First-principles data

Crystal; Space group; Method; Remark; K0 [GPa]; lab value
ZrTiZn2Cu2In2; P-4m2; DFT-PBEsol; -; 118; -
elpasolite Cs2KAlF6; -; PET-OMAD-S (machine-learned potential); -; 39; -
tetragonal V2Ir3Ga; P4/mmm; DFT-PBEsol; -; 279; -
orthorhombic Pd5Hg; Cmmm; DFT-PBEsol; -; 184; -
tetragonal BaAu2P4; I4/mmm; hybrid DFT (HSE06); -; 83; -
TaIr; P4/mmm; vdW-DF3-opt1; -; 294; -
triclinic Ag2ScGaSSe3; P1; PET-OMat-S (machine-learned potential); -; 50; -
tetragonal TaSi2C3; I-4m2; SevenNet-l3i5 (machine-learned potential); -; 171; -
Ti4AuGaC2; P-6m2; DFT-PBEsol; -; 163; -
tetragonal LaCoNiAs2; I-4m2; hybrid DFT (HSE06); doubtful; 96; -
orthorhombic In3GaP2Sb2; Pmm2; PET-MAD-S 1.6 (machine-learned potential); -; 54; -
tetragonal AgCuCdSiTe4; I-4; SevenNet-l3i5 (machine-learned potential); -; 40; -
orthorhombic RuNiAl2; Cmmm; MACE-MPA-0 (machine-learned potential); -; 185; -
trigonal NaCsTa2S4; P-3m1; PET-MAD-S 1.6 (machine-learned potential); -; 77; -
tetragonal LuTi2InC; P4/mmm; PET-OMat-S (machine-learned potential); -; 120; -
rhombohedral Ti2GaN; R3m; PET-OMAD-S (machine-learned potential); -; 147; Ti2GaN (P63/mmc): bulk modulus = 189 GPa (powder, synchrotron XRD in a diamond anvil cell to 50 GPa)
triclinic AlGa3Te6; P1; B3LYP; -; 20; -
SrCa2As2; P-3m1; DFT-PBEsol; -; 40; -
marcasite-type RuSb2; -; DFT (r2SCAN); -; 127; -
monoclinic NaSe2F2; C2/m; DFT-PBEsol; -; 25; -
cubic NbPdCu4; F-43m; DFT-PBEsol; -; 196; -
monoclinic Tl4SSe; C2/m; r2SCAN+rVV10; -; 22; -
orthorhombic Y2InGaN4; Amm2; PET-MAD-S 1.6 (machine-learned potential); -; 127; -
tetragonal CaMg2Pt3; P4/mmm; HSE12; -; 114; -
tetragonal Ru2ZnP; P4/mmm; DFT-PBEsol; -; 235; -
monoclinic W3Te5Se; Cm; rVV10; -; 41; -
ScPtAs; F-43m; PET-OMAD-S (machine-learned potential); -; 121; -
tetragonal BaScAl; P4/nmm; SevenNet-l3i5 (machine-learned potential); doubtful: it relaxed to a cell whose proportions differ from the given one's by over 8%; 27; -
hexagonal Ni3Al2Bi; P-6m2; SevenNet-0 (machine-learned potential); -; 112; -
Ca2LaNbO6; C2/m; SevenNet-l3i5+D3(BJ) (machine-learned potential); -; 128; -
rhombohedral MoB3; R-3m; DFT-PBEsol; -; 283; -
cubic Mo6AlSn; Pm-3; DFT-PBEsol; -; 238; -